Calculated properties

When Ga2Al2BAs5 in #8 (Cm site ordering, fraction of unlike pairs = 58%) is calculated with PBEsol (remark: doubtful: it relaxed to a cell whose proportions differ from the given one's by over 8%), the V/N is 21 A^3/atom. When Zr3PdSi3 in #12 (under biaxial strain of +1.5% in the (001) plane) is calculated with PET-OMAD-S (machine-learned potential), the V/N is 17 A^3/atom. When C3H6N8O6 in #2 is calculated with rVV10, the V/N is 10 A^3/atom. Experimentally, it has a volume of 10.13 Å³/atom (298 K, diffraction). We ran PBEsol on ScPd4ZnGa2 in #123 (P4/mmm site ordering, fraction of unlike pairs = 67%) and found that its V/N is 15 A^3/atom. When tetragonal barium metatitanate in #99 is calculated with PBEsol, the V/N is 13 A^3/atom. Experiment gives it a volume of 12.81 Å³/atom (298 K, diffraction). We ran r2SCAN on SnSeS in #10 and found that its V/N is 26 A^3/atom. We ran mBEEF on LuAl2 in P6/mmm and found that its V/N is 19 A^3/atom. When C4H6O in C2/c is calculated with SevenNet-0+D3(BJ) (machine-learned potential) (remark: doubtful: it relaxed to a cell whose proportions differ from the given one's by over 8%), the V/N is 9 A^3/atom. In the lab, it shows a volume of 9.19 Å³/atom (200 K, diffraction). When AuNi4Cu4In3 in #156 (P = 3 GPa) is calculated with PBEsol, the V/N is 13 A^3/atom. We ran r²SCAN+D3(BJ) on C4H11NO2S in #31 (remark: doubtful: two programs disagree under rVV10) and found that its V/N is 8 A^3/atom. Measurements on C4H11NO2S (Pmn21) find a volume of 8.89 Å³/atom (100 K, diffraction). We ran r2SCAN on MAX-phase Ti2GaC (under biaxial strain of +3% in the (11-20) plane) and found that its V/N is 14 A^3/atom. When InAl3STe5 in #8 is calculated with r²SCAN+rVV10, the V/N is 30 A^3/atom. We ran MACE-MPA-0 (machine-learned potential) on Y2NiZn3 in #25 and found that its V/N is 20 A^3/atom. We ran PBEsol on EuAgTeF in #129 and found that its V/N is 21 A^3/atom. When LuNi7O12 in #204 is calculated with r2SCAN, the V/N is 9 A^3/atom. When NbMn8Fe3 in #156 is calculated with r2SCAN (remark: doubtful: it relaxed to a cell whose proportions differ from the given one's by over 8%), the V/N is 14 A^3/atom.